Calculated properties

Al5P3Sb2 in I-4m2 was studied in DFT (r2SCAN) (remark: doubtful: it includes the strain energy of another functional's geometry), where its E_f equals -0.48 eV per atom.
Within PET-OMat-S (machine-learned potential), monoclinic BiGe2SbTe5 in Cm is found to have an E_f of -0.10 eV per atom.
Within DFT (PBE), a 2D sheet of Cd2Cl8MgZn is found to have an E_f of -1.30 eV per atom.
trigonal ordered AlAs0.5Sb0.5 in P3m1 was studied in PBE+D2 (remark: doubtful: it includes the strain energy of another functional's geometry), where its E_f equals -0.25 eV per atom.
cubic C3NTi4 in Pm-3m was studied in DFT (LDA), where its E_f equals -1.31 eV per atom.
tetragonal ordered Si2.5Ge0.5C2 in I-4 was studied in PET-OMat-S+D3(BJ) (machine-learned potential), where its E_f equals -0.02 eV per atom.
When Hg3Li (P63/mmc) is measured, the formation enthalpy is -110 kJ/mol (give or take 0.022, at 291 K). Within r²SCAN+D3(BJ), hexagonal Hg3Li in P6_3/mmc (remark: doubtful: it includes the strain energy of another functional's geometry) is found to have an E_f of -0.23 eV per atom.
Within DFT (LDA), monoclinic AsCaMg2N in C2/m is found to have an E_f of -0.90 eV per atom.
monoclinic ordered Cd0.75Zn0.25Cl2 in C2/m was studied in MACE-MPA-0+D3(BJ) (machine-learned potential), where its E_f equals -1.28 eV per atom.
Within rev-vdW-DF2, monoclinic NbS2Se2Ta in Cm is found to have an E_f of -1.05 eV per atom.
Experiment gives ZnS (phase not stated) a formation enthalpy of -205.98 kJ/mol (298.15 K). Within DFT (PBEsol), 9R-zinc sulfide is found to have an E_f of -0.81 eV per atom.
Within DFT (PBEsol), WMo in P2/m is found to have an E_f of 0.00 eV per atom.
A sheet of PbSnO2 in P4mm (1 layer) was studied in rev-vdW-DF2, where its E_f equals -1.26 eV per atom.
Within rSCAN, hexagonal ClTeY in P6_3mc (remark: doubtful: it includes the strain energy of another functional's geometry) is found to have an E_f of -1.99 eV per atom.
hexagonal AgCaP in P-62m was studied in DFT (r2SCAN), where its E_f equals -0.88 eV per atom.
Within DFT (r2SCAN), hexagonal BaTiS3 in P63/mmc is found to have an E_f of -1.95 eV per atom.